Calculated properties

GGA-PBEsol predicts that W2CGe (R3m) has an electrical resistivity at 300 K of 55.6 μΩ-cm.

r²SCAN gives RuRh₂Zn (I4̄m2) a phonon-limited in-plane resistivity ρab at 300 K of 13.66 μΩ-cm, an e-ph resistivity at 300 K (I ∥ c) of 29.78 μΩ-cm, a λep of 0.390 and a mean free path of electrons at 300 K of 4.867 nm.

DFT-LDA predicts that RhNiCu₆ (P4/mmm) has an electronic DOS in a window of about ±0.2 eV centered on the Fermi energy of 0.733 states/eV per atom.

PET-OMAD-S (machine-learned potential) gives LiSnAs (R3̄m) ((101̄0) plane strained biaxially by -3%, remaining dimensions unchanged) (remark: without LO-TO splitting) a highest Γ-point phonon frequency of 377 cm^-1.

HSE03 predicts that L12 Fe3Ga (Pm-3m) (-1% biaxial strain in the (001) plane) has a net magnetic moment μ of 2.11 Bohr magnetons per atom.

r²SCAN gives CdGePSb (I2₁2₁2₁) (using the CdGePAs cell parameters) a min. optical phonon freq. at Γ (imag. as negative) of 18.96 cm^-1.

GGA-PBEsol gives B8 barium oxide (under uniaxial strain of -1.2% in the [11̄00] direction) a volume per atom of 19.8 Å3/atom.

GGA-PBEsol gives hexagonal MnCoGe (biaxially strained by +2.4% in the (101̄0) plane) a net magnetic moment μ of 0.98 Bohr magnetons per atom. When unstrained MnCoGe (P63/mmc) is measured, the net moment is 0.927 μB/atom.